DFT results

Crystal  Symmetry  System  Method  Remark  Result  observed
TaTe2  P63mc  -  PW91  -  average DOS within approximately ±0.4 eV of the Fermi level 0.682 states/eV per atom  -
SrSnBi2  I4/mmm  +0.8% uniaxial strain along [110]  PBEsol  -  strain averaged over the two transverse directions -0.288 %  -
YScTa2O8  Cm  -  r2SCAN  doubtful  direction-averaged hole mass mh (harmonic mean) 2.758 m0  -
WSnS2Te2  Imm2  -  PBEsol  -  average volume per atom 27.6 Å3/atom  -
SrTiO3  P4mm  -  rev-vdW-DF2  -  average volume per atom 12.1 Å3/atom  SrTiO3 (Pm-3m): volume 11.85 Å³/atom (diffraction)
TiSnS4  -  isolated sheet, isotropic in-plane strain of +3%  PBE  -  ionization potential 6.61 eV  -
Sr2H2ClBr  P4mm  -  AM05  -  direction-averaged hole mass mh (harmonic mean) 0.819 m0  -
Fe3Co2  C2/m  -1% biaxial strain in the (010) plane  PBE  -  a-axis length 8.895 Å; lattice constant b 2.865 Å; c 6.282 Å; theoretical density 8.326 g/cm^3; mean nearest-neighbour (NN) spacing 2.445 Å; shortest center-to-vertex distance in the Co coordination polyhedron 2.444 Å  -
B27 FeB  -  -  PBE  doubtful  average volume per atom 8.2 Å3/atom  volume 8.23 Å³/atom (300 K, diffraction)
Fe2Pt2Ni  I4mm  fixed Fe2Co2Ni cell  revTPSS  -  average DOS within approximately ±0.2 eV of the Fermi level 1.013 states/eV per atom; spin polarization ratio near the Fermi energy 0.61 %; maximum spin magnetic moment on a single atom 2.109 Bohr magnetons  -
Mo2PtAg  Pmm2  -1% uniaxial strain along [001]  PET-OMAD-S (machine-learned potential)  -  energy difference ΔE with respect to the unstrained lattice 1.516 meV per atom; axial stress under uniaxial loading (tensile positive) -3.177 GPa  -
W3Se5Te  -  sheet  PBE0@PBE  doubtful  ionization potential 5.41 eV  -
NbC  P3m1  -  PBEsol  -  average volume per atom 13.7 Å3/atom  NbC (Fm-3m): volume 11.16 Å³/atom (diffraction)
hexagonal diamond Si  P63/mmc  +2.4% uniaxial strain along [1-100]  PBE  without LO-TO splitting  highest phonon wavenumber at q = 0 (without LO–TO splitting) 494 cm^-1  unstrained Si (4-layer polytype, P63/mmc): highest zone-centre phonon 516 cm⁻¹ (powder, Raman at room temperature)
HgZnSeTe  R3m  -  Stillinger-Weber (force field)  -  C44 20.04 GPa; Poisson's ratio νH in the Hill approximation 0.345; longitudinal sound velocity vl (polycrystalline) 3.380 km s⁻¹; vt (polycrystal) 1.643 km s⁻¹; Debye temperature from elastic wave velocities 181.7 K  -
BiSbTe3  -  isolated sheet, isotropic in-plane strain of +3%  r2SCAN+D4  doubtful  ionization potential 5.47 eV  -